| Formula | Space group | System | Functional | Remark | Result | experiment |
|---|---|---|---|---|---|---|
| ordered AlP0.5Sb0.5 | R3m, No. 160 | on the lattice of Ga2PSb | HSE06 | - | calculated energy band gap 1.13 eV | - |
| Ag2CdZrSe2Te2 | Fmm2, No. 42 | - | r²SCAN+rVV10 | - | calculated energy band gap 0.81 eV | - |
| BaMg2AuZn | I4mm, No. 107 | - | PBEsol | - | incompressibility 43 GPa | - |
| HfPdCuGe2 | I-4m2 | - | HSE06 | - | softest optical mode frequency at q = 0 (negative if unstable) 91.55 cm⁻¹ | - |
| GeHf3C3Sn | Pmm2, No. 25 | - | r²SCAN+rVV10 | - | ΔH_f -0.12 eV atom⁻¹ | - |
| ordered Hg0.75Zn0.25Se0.25Te0.75 | Pmm2, No. 25 | - | PBEsol | without LO-TO splitting | ω_max(Γ) 181 cm⁻¹ | - |
| Ti2GeO | R3m, No. 160 | - | HSE12 | without LO-TO splitting | ω_max(Γ) 500 cm⁻¹ | - |
| KGeSb | P63mc, No. 186 | - | HISS | - | V/N 31.9 A^3/atom | - |
| Au2Cu | P4/nmm, No. 129 | - | HSEsol | - | DOS within ~0.2 eV of E_F 0.236 states/eV per atom | - |
| AuLi2PSe4 | I-42m, No. 121 | - | PBEsol+D4 | - | V/N 21.8 A^3/atom | - |
| Ag2In2TeSe3 | C2 | - | GW (G0W0@r²SCAN) | - | calculated direct band gap 0.829 eV | - |
| BaRh3B2 | P6/mmm, No. 191 | +1% biaxial strain in the (0001) plane | r²SCAN | - | softest optical mode frequency at q = 0 (negative if unstable) 81.01 cm⁻¹ | - |
| Y2PdAl6 | P-3m1, No. 164 | - | OFR2 | - | DOS within ~0.2 eV of E_F 0.463 states/eV per atom | - |
| ordered Hg0.75Zn0.25Te | Pm, No. 6 | - | r²SCAN | - | shortest Te–neighbor distance in the first coordination shell 2.660 angstrom; longest Te bond length in the first coordination shell 2.870 angstrom | - |
| PbMgSSe | P-4m2, No. 115 | - | r²SCAN | - | softest optical mode frequency at q = 0 (negative if unstable) -49.14 cm⁻¹ | - |
| Zn2ZrO4 | C2/m, No. 12 | - | PBEsol on HSE06 bands + spin-orbit coupling | - | one-third of the trace of the electron mobility tensor at 300 K 130.2 cm2/V·s | - |
| Zr2PdCu3Al2 | P3m1, No. 156 | - | HISS | - | DOS within ~0.2 eV of E_F 0.245 states/eV per atom | - |
| Ru2CuZn | P4mm, No. 99 | - | PBEsol | - | single-crystal elastic constant C13 173.0 GPa; single-crystal elastic constant C33 241.6 GPa; single-crystal elastic constant C44 139.9 GPa; isotropically averaged Drude plasma energy 4.824 eV; ω_p (basal plane) 5.485 eV; free-carrier plasma energy in the c direction 3.108 eV | - |
| Ba2AlAu | P3m1 | - | MACE-MPA-0 (machine-learned potential) | without LO-TO splitting | ω_max(Γ) 200 cm⁻¹ | - |
| PtCo2NiGe2 | Pmm2, No. 25 | - | PBEsol | - | DOS within ~0.4 eV of E_F 0.947 states/eV per atom; spin polarization near E_F -49.14 %; highest zone-center phonon frequency of the computed cell 349.1 cm⁻¹; largest local magnetic moment (spin contribution) 0.937 Bohr magnetons; energy of mixing ΔE_mix (reference states: PtNi3Ge2 and PtCo3Ge2, both in space group P4mm) 13.97 meV atom⁻¹ | - |
| Y2Au2In | Cmmm, No. 65 | - | PET-MAD-S 1.6 (machine-learned potential) | - | Voigt–Reuss–Hill shear modulus 37.07 GPa; Young's modulus (Voigt–Reuss–Hill average) 95.82 GPa; Poisson's ratio (Hill) 0.292; longitudinal wave speed c_L in a polycrystal 3.621 km s⁻¹; polycrystalline transverse sound velocity 1.961 km s⁻¹; Debye temperature derived from elastic moduli 227.0 K | - |
| ScIn2GaN4 | C2/m | +3% biaxial strain in the (010) plane, other dimensions held | r²SCAN | - | calculated energy band gap 0.92 eV | - |
| Ni3PtAl8 | Pm-3m, No. 221 | - | HSE06 | - | calculated energy band gap 0.00 eV | - |
| WNiP | P-62m, No. 189 | - | MACE-MPA-0 (machine-learned potential) | - | V/N 12.2 A^3/atom | - |
| ordered Al0.8Ga0.2As | Imm2, No. 44 | - | PET-OMat-S (machine-learned potential) | - | ΔH_f -0.45 eV atom⁻¹ | - |
| CaH2 | P42/mnm, No. 136 | - | r²SCAN | - | energy relative to the Pnma phase 123.3 meV atom⁻¹ | - |
| Li2Cd2PAs | R3m | - | LDA | - | ΔH_f -0.47 eV atom⁻¹ | - |
| Pb2SiS4 | Ama2 | - | PET-OMAD-S (machine-learned potential) | without LO-TO splitting | ω_max(Γ) 501 cm⁻¹ | - |
| low quartz (SiO2) | - | at 4 GPa | Vashishta (force field) | - | V/N 11.5 A^3/atom | SiO2 (P3221) at ambient pressure: volume 12.58 Å³/atom (298 K, diffraction) |
| Ti2NiGa | P4/mmm, No. 123 | - | LDA | - | DOS within ~0.2 eV of E_F 0.918 states/eV per atom; average v_F 2.645 10⁵ m/s | - |
| Li3VS2Se2 | Cmm2, No. 35 | - | vdW-DF2 | - | conduction-band effective mass 2.29 mₑ | - |
| Mg2Zn4SeTe5 | P3m1, No. 156 | - | r²SCAN | - | softest optical mode frequency at q = 0 (negative if unstable) 24.69 cm⁻¹; lattice thermal conductivity (κ_xx + κ_yy + κ_zz)/3 at 300 K 5.986 W/m-K; lattice thermal conductivity perpendicular to the c axis at 300 K 6.458 W/m-K; isotropic average of the lattice thermal conductivity tensor at 300 K in the absence of isotopic disorder 6.162 W/m-K | - |